Computed values

We ran PBEsol on ytterbium magnesium antimonide (YbMg₂Sb₂) [P-3m1] (under biaxial strain of -1.5% in the (0001) plane) (remark: 4f levels left out) and found that its theoretical smallest direct gap is 1.685 eV.

When ordered W₀.₅Mo₀.₅O₃ [P2₁] (under biaxial strain of +0.8% in the (001) plane) is calculated with WC, the theoretical smallest direct gap is 1.063 eV.

When strontium lead titanium oxide (SrPbTi₂O₆) [P4/mmm] is calculated with PBE, the theoretical smallest direct gap is 2.061 eV.

We ran HSE06 on AlGa₂As₂Sb [I-4m2] (under biaxial strain of +1% in the (001) plane, other dimensions fixed) and found that its theoretical smallest direct gap is 0.845 eV.

When ordered Hf₀.₂₅Zr₀.₂₅Ti₀.₅O₂ [C222] (under biaxial strain of -1.5% in the (001) plane) is calculated with PBE, the theoretical smallest direct gap is 2.184 eV.

When gallium aluminum selenide (GaAlSe₃) [C2/m] is calculated with HSE06@PBE, the theoretical smallest direct gap is 0.909 eV.

We ran revPBE on scandium oxysulphide [P6₃/mmc] and found that its theoretical smallest direct gap is 2.849 eV.

Measurements on SiO2 (P42/mnm) at ambient pressure find an optical gap of 8.75 eV (single crystal, 290 K, optical absorption threshold). We ran PBE+D3(BJ) on silicon(IV) oxide [P3₁21] (pressurized to 9 GPa) and found that its theoretical smallest direct gap is 6.403 eV.

We ran HSE06 on intermetallic Rb₃Bi [Fm-3m] (pressurized to 2 GPa) and found that its theoretical smallest direct gap is 1.331 eV.

We ran LDA on HfSnSi₂O₈ [Imm2] (fixed SnGeSi₂O₈ cell) and found that its theoretical smallest direct gap is 3.612 eV.

In experiments on unstrained W0.5Mo0.5Se2 (alloy, P63/mmc), the smallest direct gap is 1.6 eV (80 K, reflectance). We ran GFN1-xTB (tight binding) on ordered W₀.₅Mo₀.₅Se₂ [P-6m2] (under biaxial strain of +2% in the (0001) plane, other dimensions fixed) (remark: doubtful: it relaxed to a cell whose proportions differ from the given one's by over 8%) and found that its theoretical smallest direct gap is 1.097 eV.

When sodium copper oxide (NaCu₃O₂) [R-3m] is calculated with PBE0, the theoretical smallest direct gap is 3.356 eV.

We ran HSE06@PBE on aluminum orthotantalate [C2/c] (pressurized to 3 GPa) and found that its theoretical smallest direct gap is 5.390 eV.

Measurements on unstrained WO3 (P21/c) find a smallest direct gap of 3.5 eV (direct optical gap, photoelectrochemical). When ReO3-type tungstia (under biaxial strain of -2% in the (001) plane) is calculated with PBE, the theoretical smallest direct gap is 1.629 eV.

When AlNa₃CSe [Ima2] (under biaxial strain of +1% in the (001) plane) is calculated with HSE06@PBE, the theoretical smallest direct gap is 1.645 eV.

We ran r²SCAN on strontium aluminum zirconium oxide (SrAl₂ZrO₆) [P4/mmm] (pressurized to 4 GPa) and found that its theoretical smallest direct gap is 2.761 eV.

We ran PBEsol on GeBi₂Sb₂Te₇ [P-3m1] and found that its theoretical smallest direct gap is 0.229 eV.

We ran LDA on PbCsFBr₂ [P4/mmm] (uniaxially strained by -0.75% along [110]) and found that its theoretical smallest direct gap is 1.412 eV.

When ScCu2InO4 [P2/m] is calculated with PBE, the theoretical smallest direct gap is 1.306 eV.

In the lab, MgZnO2 (alloy, P63mc) shows a band gap of 4.5 eV (film). When MgZnO2 [P3m1] (+3% biaxial strain in the (0001) plane) is calculated with GW (G0W0@PBE), the theoretical smallest direct gap is 3.348 eV.

When CuCNSe [R3m] is calculated with B3LYP, the theoretical smallest direct gap is 3.686 eV.

When α-CsPbI3 [Pm-3m] (at 3 GPa) is calculated with HSE06@PBE, the theoretical smallest direct gap is 1.255 eV.

We ran LDA on ordered WS₀.₅Se₁.₅ [P-6m2] and found that its theoretical smallest direct gap is 0.878 eV.

When cubic perovskite strontium zirconium trioxide is calculated with LDA, the theoretical smallest direct gap is 3.507 eV.